Simulation summary

| formula | symmetry | theory | a-axis length [Å] | c lattice constant [Å] | volumetric mass density [g cm⁻³] | average nearest-neighbor distance [Å] | shortest interatomic distance [Å] | lab value |
|---|---|---|---|---|---|---|---|---|
| La2NBi | P4/nmm, no. 129 | r2SCAN | 4.828 | 9.551 | 7.470 | 2.629 | 2.269 | a = 4.806, c = 9.483 Å |